First-principles data

At the r2SCAN meta-GGA level, ordered In0.5Al0.5P0.25Sb0.75 [R3m, rhombohedral] (on the lattice of In2Ga2PSb3) (remark: without LO-TO splitting) shows a highest zone-center phonon frequency of 420 cm⁻¹. At the HSE06 hybrid DFT level, PtIn2 [Fm-3m] (remark: without LO-TO splitting) shows a highest zone-center phonon frequency of 137 cm⁻¹. At the r2SCAN meta-GGA level, LaCuSi [P63/mmc] (remark: without LO-TO splitting) shows a highest zone-center phonon frequency of 282 cm⁻¹. At the HSE06 hybrid DFT level, Heusler MnCo2Si [Fm-3m, cubic] (remark: without LO-TO splitting) shows a highest zone-center phonon frequency of 316 cm⁻¹. According to HSE06 hybrid DFT, CsCl-type cobalt monosilicide [Pm-3m, cubic] (+0.5% uniaxial strain along [001]) (remark: without LO-TO splitting) has a highest zone-center phonon frequency of 277 cm⁻¹. As measured, unstrained CoSi (P213) has a highest zone-centre phonon of 420 cm⁻¹ (single crystal, infrared reflectivity). According to r2SCAN meta-GGA, CoV [Pm-3m] (remark: without LO-TO splitting) has a highest zone-center phonon frequency of 236 cm⁻¹. According to PET-OMAD-S (machine-learned potential), Mg4SnSe2Te3 [R3m] (remark: without LO-TO splitting) has a highest zone-center phonon frequency of 282 cm⁻¹. At the DFT (PBEsol) level, TiHfAu [P4/nmm, tetragonal] (remark: without LO-TO splitting) shows a highest zone-center phonon frequency of 234 cm⁻¹. At the r2SCAN meta-GGA level, WNi2 [Immm, orthorhombic] (-1% biaxial strain in the (001) plane) (remark: without LO-TO splitting) shows a highest zone-center phonon frequency of 278 cm⁻¹. At the r2SCAN meta-GGA level, AgTlSe2 [R-3m, rhombohedral] (+1.2% biaxial strain in the (11-20) plane) (remark: without LO-TO splitting) shows a highest zone-center phonon frequency of 117 cm⁻¹. According to r2SCAN meta-GGA, cubic perovskite strontium ferrate(IV) [Pm-3m, cubic] (+4.5% uniaxial strain along [001]) (remark: without LO-TO splitting) has a highest zone-center phonon frequency of 546 cm⁻¹. As measured, unstrained SrFeO3 (cubic perovskite, Pm-3m) has a highest zone-centre phonon of 559 cm⁻¹ (300 K, far-infrared ellipsometry). According to DFT (PBEsol), ordered Ni3Te1.5Se0.5 [R3, rhombohedral] (on the lattice of Pd6Te3Se) (remark: without LO-TO splitting) has a highest zone-center phonon frequency of 203 cm⁻¹. At the DFT (PBEsol) level, Sr3CoO6 [C2/m] (remark: without LO-TO splitting) shows a highest zone-center phonon frequency of 669 cm⁻¹. At the HISS level, Sr2Mg3O5 [Immm, orthorhombic] (+1.6% uniaxial strain along [001], other dimensions held) (remark: without LO-TO splitting) shows a highest zone-center phonon frequency of 604 cm⁻¹. At the optB88-vdW level, B2 CoGa [Pm-3m, cubic] (+6.75% shear strain between [001] and [110]) (remark: without LO-TO splitting) shows a highest zone-center phonon frequency of 270 cm⁻¹. At the PET-OMat-S (machine-learned potential) level, InAl4N2As3 [R3m, rhombohedral] (on the lattice of InAl4N2P3) (remark: without LO-TO splitting) shows a highest zone-center phonon frequency of 730 cm⁻¹. According to SevenNet-0 (machine-learned potential), MnRu2Bi [Fm-3m] (on the lattice of MnRu2Sb) (remark: without LO-TO splitting) has a highest zone-center phonon frequency of 200 cm⁻¹. At the BEEF-vdW level, LiSr2AgP2 [P-6m2, hexagonal] (remark: without LO-TO splitting) shows a highest zone-center phonon frequency of 325 cm⁻¹. At the r²SCAN+rVV10 level, ordered ZrS1.5Te0.5 [P3m1, trigonal] (+1% biaxial strain in the (0001) plane) (remark: without LO-TO splitting) shows a highest zone-center phonon frequency of 322 cm⁻¹. At the r2SCAN meta-GGA level, ordered PtS0.5Se0.5 [P-4m2, tetragonal] (-3% uniaxial strain along [110]) (remark: without LO-TO splitting) shows a highest zone-center phonon frequency of 427 cm⁻¹. At the rVV10 level, Ac3H3I2ClBr3 [Cm, monoclinic] (remark: without LO-TO splitting) shows a highest zone-center phonon frequency of 1016 cm⁻¹. At the DFT (PBEsol) level, LaGa2Ge2 [P-3m1, trigonal] (remark: without LO-TO splitting) shows a highest zone-center phonon frequency of 214 cm⁻¹. According to r²SCAN+D3(BJ)-ATM, ordered SrZr0.5Ti0.5O3 [C2/m, monoclinic] (+0.8% biaxial strain in the (001) plane) (remark: without LO-TO splitting) has a highest zone-center phonon frequency of 815 cm⁻¹. At the vdW-DF2 level, HgNi [Pm-3m] (-1.5% biaxial strain in the (001) plane) (remark: without LO-TO splitting) shows a highest zone-center phonon frequency of 133 cm⁻¹.